DFT results

compound & space group & theory & volume [Å³/atom] & observed \\
\hline
CaZnOS & P6$_{3}$mc, No. 186 & MACE-MPA-0 (machine-learned potential) & 18 & - \\
AgTlTe & P-6m2 & DFT-PBEsol & 29 & AgTlTe (Pnma): volume 27.44 Å³/atom (diffraction) \\